How well do first-principles methods describe C8H11N5 (P-1)?

Volume. Calculations give 9.04 Å³/atom with r2SCAN+rVV10. Measurements give 9.57 Å³/atom (173 K, diffraction).